| compound | space group | system | theory | result | measured |
|---|---|---|---|---|---|
| Zr3Nb2WN6 | Cmmm | - | PBE | N(E) within ~0.4 eV of E_F 0.456 states/eV per atom | - |
| PtSe2 | - | sheet, on the lattice of PtS2 | PBEsol | ionization potential (IP) 5.3 eV | - |
| Al1 Cu1 F6 Mn1 | P-31c | - | PBE+U | average volume per atom 12 A^3/atom | - |
| B3NPAs | P3m1 | - | PET-MAD-S 1.6 (machine-learned potential) | E_f -0.1 eV atom⁻¹ | - |
| ordered Hg0.5Zn0.5S | Cm | (010)-plane biaxial strain: +0.75% | PBE0@PBE | calculated minimum direct band gap 2.058 eV | - |
| Al8 Fe4 Th1 | I4/mmm | +0.75% [110] uniaxial strain | PBEsol | net magnetic moment μ 0.4 μB per atom | - |
| ordered W0.5Mo0.5O2 | P-3m1 | - | PBE | CBM effective mass 0.64 m0 | - |
| Cu2 Ga1 O4 Sc1 | P-3m1 | (0001)-plane biaxial strain: +1.5% | MACE-MPA-0 (machine-learned potential) | total energy per atom referenced to zero strain 3.781 meV/atom; mean in-plane normal stress in the tension-positive convention 3.236 GPa | - |
| Ga2 In1 Lu1 O6 | R3 | (0001)-plane biaxial strain: +0.8% | PBEsol | CBM effective mass 0.25 m0 | - |
| ordered Sn0.5Ge0.5Te | R-3m | - | MACE-MPA-0 (machine-learned potential) | frequency of the lowest Γ-point optical mode (negative values denote imaginary frequencies) -33.42 cm⁻¹ | - |
| ordered Ba0.5Ca0.5VO3 | P4/mmm | - | PBE | average volume per atom 12 A^3/atom | - |
| Li1 Ni1 O1 S1 | R3m | at 4 gigapascals | PBEsol | average volume per atom 11 A^3/atom | - |
| ordered InTe0.25Se0.5S0.25 | P3m1 | - | PBE+D3(BJ) | frequency of the lowest Γ-point optical mode (negative values denote imaginary frequencies) 16.70 cm⁻¹ | - |
| Ge2 Mg1 N4 Sn1 | Cm | - | r2SCAN | CBM effective mass 0.61 m0 | - |
| ScPb2BiO6 | Amm2 | - | HSE06 | calculated band gap 0.6 eV | - |
| ordered MgS0.5Te0.5 | R3m | - | PBE | average volume per atom 28 A^3/atom | - |
| alpha-germanium monosulfide | - | - | r²SCAN+rVV10 | average volume per atom 21 A^3/atom | volume = 20.54 Å³/atom (diffraction) |
| layered LiTiO2 | - | at the lattice parameters of LiMoO2 | AM05 | N(E) within ~0.2 eV of E_F 0.305 states/eV per atom; Fermi velocity averaged over the Fermi surface 4.794 10⁵ m/s | - |
| CoAl2 | P-3m1 | at 8 GPa | PBEsol | unit cell dimension a 2.702 Å; c-axis length 5.970 Å; crystal density 4.967 g/cc; nearest-neighbor distance averaged over all atoms 2.397 Å; shortest bond length from Co to its first coordination sphere 2.397 Å; largest Co–ligand distance in the first coordination shell 2.397 Å | - |
| rutile germanium dioxide | P42/mnm | - | HSE06@PBE | calculated band gap 3.3 eV | band gap = 4.68 eV (rutile, 10 K, optical absorption) |
| 3C-SiC | F-43m | +2% biaxial strain in the (111) plane | PET-OMAD-S (machine-learned potential) | average volume per atom 11 A^3/atom | unstrained SiC (F-43m): volume = 10.35 Å³/atom (diffraction) |
| GeSi9C4 | Cm | - | r2SCAN | calculated band gap 0.0 eV | - |
| In1 Li2 Pb1 | Fm-3m | - | revPBE | average volume per atom 22 A^3/atom | - |
| ordered Sc0.4In0.2Al0.4N | I4/mmm | -2% [001] uniaxial strain | MACE-MPA-0+D3(BJ) (machine-learned potential) | total energy per atom referenced to zero strain 4.766 meV/atom; σ (uniaxial, tension positive) -7.507 GPa | - |
| Au1 Cs2 O6 Pt1 | Fm-3m | - | PBE | N(E) within ~0.2 eV of E_F 1.241 states/eV per atom | - |
| ordered Mg0.75Zn0.25O | Cmmm | - | MACE-MPA-0 (machine-learned potential) | E_f -2.5 eV atom⁻¹ | - |
| Cr1 Fe4 Ni1 O8 | Imm2 | - | PBE+U | net magnetic moment μ 1.0 μB per atom | - |
| Sc2InN3 | P-3m1 | - | HSE06 | calculated band gap 2.1 eV | - |
| ordered GaP0.5As0.5 | P3m1 | - | r2SCAN | calculated minimum direct band gap 1.317 eV | GaP0.5As0.5 (alloy, F-43m): smallest direct gap = 2.04 eV (polycrystal, 1e+17 carriers per cm³, 300 K, electroreflectance) |
| Mo3 Nb1 W2 | Cmm2 | (010)-plane biaxial strain: +1.5% | r2SCAN | N(E) within ~0.2 eV of E_F 0.474 states/eV per atom; total energy per atom referenced to zero strain 9.611 meV/atom; mean in-plane normal stress in the tension-positive convention 6.316 GPa | - |
| ordered Sn0.5Ge0.5Se0.75Te0.25 | P4/mmm | - | PBEsol | E_f -0.3 eV atom⁻¹ | - |
| F4 H4 N1 Sc1 | I4/mcm | at 4 gigapascals | r²SCAN+D3(BJ) | average volume per atom 9 A^3/atom | F4 H4 N1 Sc1 (Pnma) at ambient pressure: volume = 10.73 Å³/atom (93 K, diffraction) |